With mBJ, we obtain for CaMg₃F₈ (Pm3̄m) a computed energy gap of 10.13 eV. Calculations on Ga₃AlN₄ (Cm) with LDA yield a conduction-band effective mass of 0.21 m0. Calculations on the niobium digermanide (001) surface (I4/mmm) (4.2 Å slab) with PBE yield a work function of 4.32 eV. Calculations on rhombohedral Sb2Se3 (R-3m) with r2SCAN+D3(BJ) yield a V/N of 27.0 A^3/atom. Measurements on Sb2Se3 (Pnma) find a volume of 27.09 Å³/atom (diffraction). With PBE, we obtain for the Sn_Ti defect in ZrTi₂N₃ (P3̄m1) (1 of 8 replaced) a N(E) within ~0.4 eV of EF of 0.428 states/eV per atom. Calculations on the O_N defect in titanium nitride (1 of 16 replaced) with PBE (remark: doubtful: it includes the strain energy of another functional's geometry) yield a substitutional energy of -1.71 eV. With MS2, we obtain for NbTi₃Si₂Ge₂ (Pmmm) (remark: doubtful: it includes the strain energy of another functional's geometry) a formation energy of -0.46 eV atom⁻¹. With r2SCAN+D3(BJ), we obtain for ZrSSe (C2/m) an average interlayer spacing of 6.065 Å. With LDA, we obtain for the Si_Ge defect in Mn₃Ge (Pm3̄m) (25% Si doping) a N(E) within ~0.4 eV of EF of 1.101 states/eV per atom, a spin polarisation near the Fermi level of 38.38 %, a total spin moment ms of the cell of 20.75 Bohr magnetons and a largest local magnetic moment (spin contribution) of 1.798 Bohr magnetons. Calculations on the neutral Pd_Ge defect (next to 6 Pd and 3 Ti) in TiPdGe (P31m) (27-atom supercell, referenced to the pure elements) with PBEsol yield a formation energy of 1.46 eV. With LDA, we obtain for the F_O defect in rutile-type iridium oxide (1 of 16 replaced) a N(E) within ~0.4 eV of EF of 0.480 states/eV per atom. Calculations on the Sn_In defect (site 2 of 2) in KNa₃In₂Al₂ (P4̄m2) (1 of 8 replaced) with PET-OMat-S (machine-learned potential) yield a substitutional energy of -0.24 eV.